1. TlBeAsS3 [Cmce, orthorhombic]: r2SCAN+rVV10 formation enthalpy -0.59 eV per atom
2. LaNi2AsN [Cmcm, orthorhombic], (112) slab: r2SCAN meta-GGA (remark: on (112), nearest to Ni) E_ads(dissociated H2, adjacent fragments, r2SCAN) -0.38 eV
3. NdNiCuSi2 [I-4m2, tetragonal]: r2SCAN meta-GGA formation enthalpy -0.72 eV per atom
4. Na2BaSnTe4 [I-42m]: r2SCAN+rVV10 net magnetization 0.00 μB per atom
5. sulvanite Cu3NbSe4 [P-43m]: r2SCAN+rVV10 mean atomic volume 22.1 Å³/atom
6. AcPt3S4 [Pm-3n, cubic], (211) slab: r2SCAN+rVV10 γ_surf 0.93 J/m2
7. beta-HfNBr: r2SCAN+D4 crystallographic density Dx 8.12 g cm⁻³, decomposition energy (negative if stable) -153 meV per atom
8. Ca3V2O8 [C2/m, monoclinic]: HSE06 hybrid DFT calculated smallest valence-to-conduction band separation at the same k-point 5.25 eV; vs expt.: Ca3V2O8 (R3c): optical gap 3.5 eV (fundamental absorption boundary, optical absorption)
9. 1.06-µm-thick InP doped at 3×10¹⁶ cm⁻³: diode avalanche simulation with ionisation coefficients from HSE06-matched PBE bands and PBE phonons BV 45.0 V
10. BaTeO3 [P21/m, monoclinic]: r2SCAN+rVV10 formation enthalpy -2.15 eV per atom
11. LaOBr [P4/nmm, tetragonal]: r2SCAN meta-GGA hole self-trapping energy 0.30 eV, depth of the hole polaron level 1.39 eV
12. Mg3Ti2O5 [P-3m1, trigonal]: HSE06 hybrid DFT calculated smallest valence-to-conduction band separation at the same k-point 1.16 eV
13. NaBa2MoO6 [Fm-3m]: r2SCAN+U net magnetization 0.10 μB per atom
14. NaAlS2 [P3m1, trigonal]: r2SCAN+rVV10 mean atomic volume 21.2 Å³/atom
15. NC–Si(NH)–O–Si–NH2 dimers at −1% strain: DFT (PBE) strain and crowding energy E_strain+crowding 0.99 eV per dimer, ionisation energy 5.81 eV
16. Sr2Sn [P42/mnm, tetragonal]: r2SCAN meta-GGA mean atomic volume 49.8 Å³/atom; vs expt.: Sr2Sn (Pnma): volume 37.94 Å³/atom (diffraction)
17. IrTe2 [P-1, triclinic]: r2SCAN meta-GGA mean atomic volume 25.2 Å³/atom; vs expt.: IrTe2 (C2): volume 23.77 Å³/atom (100 K, diffraction)
18. H in Rh with 25 ppm Ir at 150 °C and −1 GPa: LDA (remark: positive pressure is hydrostatic tension) migration barrier 0.565 eV, trap binding energy Eb -0.00807 eV, log10 of the apparent diffusivity in m²/s -13.05, decimal logarithm of the effective Sieverts solubility in mol·m⁻³·Pa^(−1/2) -0.0476
19. SiC: 4H-SiC with 1 N added, and 1 C and 1 Si removed, in charge state −1, structure 9a9a6d: PBEsol ΔE vs. initial structure -0.36 eV
20. ThFe2Si2 [I4/mmm]: r2SCAN meta-GGA crystallographic density Dx 8.08 g cm⁻³, decomposition energy (negative if stable) -41 meV per atom, cohesive energy (E_coh) 5.46 eV per atom, DOS at the Fermi level 0.48 per eV per atom
21. WC/HfO2 (2.1 nm)/SiO2 (0.5 nm) with 1 Sc in the cap plane and 3 C in the oxygen plane: drift-diffusion with the PBEsol/HSE06 barrier Vth 0.535 V, sheet carrier concentration in the channel 2.67 10¹²/cm²
22. Tc3Al3Ge2Si [C2, monoclinic]: r2SCAN meta-GGA mean atomic volume 13.8 Å³/atom
23. LaAlSi [P4/nmm, tetragonal]: r2SCAN meta-GGA mean atomic volume 22.2 Å³/atom
24. ThSi2 [P6/mmm]: DFT (PBE) net magnetization 0.00 μB per atom